According to PBE0, In6As5Sb (P3m1, No. 156) has a calculated smallest direct gap of 0.556 eV.

At the PET-OMat-S (machine-learned potential) level, AuNi3 (Pm-3m, No. 221) (remark: without LO-TO splitting) shows a highest phonon wavenumber at q = 0 (without LO–TO splitting) of 244 cm-1.

According to PET-OMAD-S (machine-learned potential), tetragonal Nb4N3 has a volume per atom of 12 Å³/atom.

According to MACE-MPA-0 (machine-learned potential), PbNbBa2O6 (P4/mmm, No. 123) has a volume per atom of 16 Å³/atom.

At the PBE+D3 level, montroydite (mercury oxide) (Pnma, No. 62) shows a calculated band gap of 1.1 eV. Measurements on it find a band gap of 2.21 eV (300 K).

At the DFT-PBE level, NbVCB (R3m, No. 160) shows a volume per atom of 11 Å³/atom.

According to HSEsol, Ga2Al2As3Bi (Pm) (-1.5% biaxial strain in the (001) plane) (remark: doubtful: the step to a band edge, which was taken from another method's bands, may not hold here) has a calculated band gap of 0.0 eV.

According to DFT-r2SCAN, Al4PAs3 (Amm2, No. 38) has a volume per atom of 22 Å³/atom.

At the DFT-PBEsol level, Cd3MgS2Se2 (Cm, No. 8) (-3% biaxial strain in the (001) plane, other dimensions held) shows an average nearest-neighbor distance ⟨d_NN⟩ of 2.476 Å, a min. S–1NN distance of 2.425 Å and a first-shell S bond distance (max.) of 2.511 Å.

According to Stillinger-Weber (force field), ZnHgS2 (P3m1, No. 156) (-1% biaxial strain in the (10-10) plane) has a volume per atom of 22 Å³/atom.

At the PET-OMat-S (machine-learned potential) level, Be2RbBO3F2 (R32, No. 155) (at 5 GPa) shows a volume per atom of 12 Å³/atom. In experiments on Be2RbBO3F2 (R32) at ambient pressure, the volume is 12.53 Å³/atom (293 K, diffraction).

At the PBE+D3(BJ) level, Nb2Se3Te (P-6m2, No. 187) (P3m1 order with 15% unlike pairs) shows a formation enthalpy of -0.8 eV per atom.